Calculated properties

β-MoSi2, -2.4% isotropic strain within the (10-10) plane
functional: GGA-PBEsol
remark: without LO-TO splitting
highest optical phonon frequency at Γ: 455 cm-1
observed: unstrained MoSi2 (I4/mmm): highest zone-centre phonon 440 cm⁻¹ (Raman scattering)

CsCaAt3 in P63/mmc
functional: GGA-PBEsol
remark: without LO-TO splitting
highest optical phonon frequency at Γ: 228 cm-1

AuMn2Zn in I-4m2
functional: GGA-PBEsol
remark: not the ground state; without LO-TO splitting
highest optical phonon frequency at Γ: 254 cm-1

Zr4BN3 in Pm-3m
functional: r²SCAN
remark: without LO-TO splitting
highest optical phonon frequency at Γ: 571 cm-1